Calculated properties

hexagonal zinc selenide ((0001) biaxial strain, ε = +3%) was studied in vdW-DF-cx, where its cell volume per atom equals 24.2 A^3/atom. In experiments on unstrained ZnSe (P63mc), the volume is 22.39 Å³/atom (diffraction).